DFT results

compound & symmetry & case & method & remark & cell volume per atom [Å³ per atom] & expt. \\
\hline
La3RhSe2 & I4/mmm & - & r2SCAN+SOC & - & 28 & - \\
InB3N4 & Amm2 & +1.5% biaxial strain in the (010) plane & GFN1-xTB (tight binding) & doubtful: it relaxed to a cell whose proportions differ from the given one's by over 8% & 12 & - \\
Mg4SiGe3P2As6 & P1 & uniaxial strain ε = +1.5% along [001] & r2SCAN & - & 24 & - \\
Au7Pb & Fm-3m & - & WC & - & 18 & - \\
CdHg2ZnS4 & Ama2 & - & HSE06 & - & 24 & - \\
Mn2CoGe & F-43m & external pressure of 12 GPa & SevenNet-l3i5 (machine-learned potential) & - & 11 & - \\
RbLuTe2 & P6_3/mmc & - & LDA & - & 34 & - \\
Pb3SnZn2Te6 & P3m1 & - & AM05 & - & 30 & - \\
Mg7P3 & P63mc & - & PET-OMat-S (machine-learned potential) & - & 20 & - \\
ZrSiC2 & Pmc2_1 & - & PET-MAD-S 1.6 (machine-learned potential) & - & 13 & - \\
Rb4ZrTiBi4 & I222 & - & r2SCAN+SOC & - & 44 & - \\
H2GaCl5 & P1 & - & SevenNet-l3i5+D3(BJ) (machine-learned potential) & - & 24 & - \\
BaSiBi2 & Cmcm & - & LDA & - & 30 & - \\
Nb3VO10 & P1 & (001) biaxial strain, ε = -1.6% & PBEsol & - & 11 & - \\
CrRuIrGa & R3m & +1% uniaxial strain along [1-100] & PBEsol & - & 13 & - \\
Hf2S3Te & C2/m & - & r2SCAN+D3(BJ) & - & 24 & - \\
AlNbCN & P-6m2 & - & r2SCAN & - & 10 & - \\
Y2ScGaN4 & Pmm2 & - & PBEsol & - & 12 & - \\
PbZn3Se3Te & Pmm2 & - & HSE06 & - & 28 & - \\
CoNi2Ge & P4/mmm & - & SevenNet-l3i5 (machine-learned potential) & - & 11 & - \\
rhombohedral As & - & - & r2SCAN+D3(BJ) & - & 22 & volume = 21.33 Å³/atom (78 K, diffraction) \\
Ga5Al3P8 & Amm2 & -2% uniaxial strain along [001] & PBEsol & - & 20 & - \\
NbW2B6 & R-3m & - & rev-vdW-DF2 & - & 9 & - \\
Eu2CdAsSb & Cmc2_1 & - & PET-OMat-S (machine-learned potential) & - & 30 & - \\
PbTe & P6_3/mmc & atoms initially in the NiAs-type arrangement & GFN1-xTB (tight binding) & - & 30 & PbTe (Fm-3m): volume = 29.18 Å³/atom (diffraction) \\
InAl3N4 & Pm & (001) biaxial strain, ε = +2% & MACE-MPA-0+D3(BJ) (machine-learned potential) & - & 12 & - \\
N & C2/m & external pressure of 1.5 GPa & HSE06+D3 & - & 17 & - \\
Sr2GeO2Te2 & C2/m & external pressure of 3 GPa & PBEsol & - & 21 & - \\
CaLa2Nb2O9 & I4/mmm & - & HSE06 & - & 14 & - \\
Cd3HgSeTe3 & P3m1 & - & r2SCAN & - & 34 & - \\
triclinic CaGe2O5 & - & (001) biaxial strain, ε = -1.5% & HSE06 & - & 11 & unstrained CaGe2O5 (P-1): volume = 11.35 Å³/atom (diffraction) \\
BaIr2BAs & I4mm & - & r2SCAN & - & 19 & - \\